Simulation summary

Calculations on Cs5CuO2Te (space group P4/mmm) (at 1.5 GPa) with PBEsol yield a volume of 34 Å³ per atom.

Calculations on Ba₄SbI₅ (space group C2/m, #12) with PET-OMat-S (machine-learned potential) yield a volume of 54 Å³ per atom.

With rigid-ion Morse (force field), we obtain for thortveitite (scandium disilicate) (space group C2/m, #12) (+1.5% (100) biaxial strain) a volume of 12 Å³ per atom. When unstrained Sc2Si2O7 (C2/m) is measured, the volume is 11.47 Å³/atom (diffraction).

With MEAM (force field), we obtain for PdV₅ (space group Cmmm, #65) (-0.75% [001] uniaxial strain) (remark: doubtful: it relaxed to a cell whose proportions differ from the given one's by over 8%) a volume of 14 Å³ per atom.

Calculations on AgGa2AsTe2 (space group I-4m2) with SevenNet-0 (machine-learned potential) yield a volume of 29 Å³ per atom.

Calculations on Cd₂Ba₃Sb₄ (space group C2/m, #12) with AM05 yield a volume of 34 Å³ per atom. In experiments on it, the volume is 34.31 Å³/atom (120 K, diffraction).

Calculations on CuIr₂Ta (space group I4/mmm, #139) (+0.8% (001) biaxial strain) with HSE06 yield a volume of 14 Å³ per atom.

With PBEsol, we obtain for Rb2HfCl6 (space group P-3m1) a volume of 28 Å³ per atom.

With HSE06, we obtain for Co2NiZnN (space group P4/mmm) a volume of 11 Å³ per atom.

With PBEsol, we obtain for Li₂RbSbBr₆ (space group R-3, #148) a volume of 33 Å³ per atom.

Calculations on CdAgPdHf (space group F-43m, #216) with MS-PBEl yield a volume of 18 Å³ per atom.

With optB88-vdW, we obtain for AlBAs₂ (space group P-4m2, #115) (+0.75% (001) biaxial strain) a volume of 19 Å³ per atom.